DFT results

ZnS in P63mc, +1% biaxial strain in the (0001) plane; SevenNet-0 (machine-learned potential); elastic strain energy: 1.770 meV per atom; mean in-plane stress (negative in compression): 1.380 GPa
rubidium potassium copper selenide (RbKCu2Se2) in No. 164; PET-OMat-S+D3(BJ) (machine-learned potential); elastic constant C44: 19.39 GPa; Poisson's ratio νH in the Hill approximation: 0.236; speed of sound (longitudinal, polycrystalline): 4.033 km s⁻¹; S-wave velocity of the polycrystalline material: 2.370 km s⁻¹; Debye temperature from elastic constants: 270.3 K
CuAu-ordered CuGaS2 in No. 115; PET-OMAD-S+D3(BJ) (machine-learned potential); elastic constant C44: 47.90 GPa; Poisson's ratio νH in the Hill approximation: 0.339; speed of sound (longitudinal, polycrystalline): 5.415 km s⁻¹; S-wave velocity of the polycrystalline material: 2.673 km s⁻¹; Debye temperature from elastic constants: 342.7 K; vs expt.: CuGaS2 (I-42d): Debye temperature = 356 K (T to 0 K limit)
KNa2POS3 in No. 8; GGA-PBEsol; volume per atom: 22 Å³/atom
scandium silver sulfide (ScAgS2) in No. 113; PET-OMat-S (machine-learned potential) (remark: without LO-TO splitting); maximum zone-center phonon frequency (no LO-TO splitting): 300 cm-1
LaAgZn2 in R3m; GGA-PBEsol; formation enthalpy: -0.2 eV atom⁻¹
sodium calcium lutetium fluoride (NaCaLuF6) in No. 143; DFT-LDA; volume per atom: 11 Å³/atom
zinc lanthanum arsenide (Zn2LaAs2) in No. 164; GGA-PBEsol; electronic DOS in a window of about ±0.2 eV centered on the Fermi energy: 0.367 states/eV per atom; modulus of rigidity (Hill average): 30.32 GPa; polycrystalline Young's modulus (Hill): 80.35 GPa; elastic constant C11: 117.0 GPa; elastic constant C12: 46.01 GPa; elastic constant C13: 62.06 GPa
vanadium ruthenium silicide (VRuSi) in No. 107; TM; electronic DOS in a window of about ±0.2 eV centered on the Fermi energy: 0.605 states/eV per atom; mean magnitude of the group velocity on the Fermi surface: 3.519 10⁵ m/s
BeO in P63/m; sX-LDA; theoretical min. direct gap: 7.978 eV; vs expt.: BeO (wurtzite, P63mc): band gap = 10.6 eV
intermetallic Hf2Mo in No. 164; r2SCAN meta-GGA; formation enthalpy: 0.0 eV atom⁻¹
Si3GeSn2 in No. 156, -2.25% biaxial strain in the (0001) plane; GGA-PBEsol; electronic DOS in a window of about ±0.2 eV centered on the Fermi energy: 0.053 states/eV per atom; elastic strain energy: 12.18 meV per atom; mean in-plane stress (negative in compression): -3.558 GPa
lithium tin arsenide (LiSnAs) in No. 166, -2% biaxial strain in the (10-10) plane; SOGGA; elastic strain energy: 4.868 meV per atom; mean in-plane stress (negative in compression): -1.814 GPa
GaBP2 in No. 160, +3% uniaxial strain along [1-100], other dimensions held; r²SCAN+D3(BJ); mean nearest-neighbour distance: 2.076 Å; minimum first-shell coordination distance d_min of P: 1.960 Å; distance from P to its farthest first-shell neighbor: 2.338 Å
lanthanum zinc silicide (LaZnSi) in No. 187, +2% biaxial strain in the (0001) plane; PET-OMAD-S (machine-learned potential) (remark: without LO-TO splitting); maximum zone-center phonon frequency (no LO-TO splitting): 292 cm-1
GaAlB2P4 in Amm2; SevenNet-l3i5 (machine-learned potential); modulus of rigidity (Hill average): 58.53 GPa; polycrystalline Young's modulus (Hill): 153.7 GPa; Poisson's ratio νH in the Hill approximation: 0.313; theoretical Vickers hardness (Hv, empirical model): 8.838 GPa; speed of sound (longitudinal, polycrystalline): 7.999 km s⁻¹; S-wave velocity of the polycrystalline material: 4.171 km s⁻¹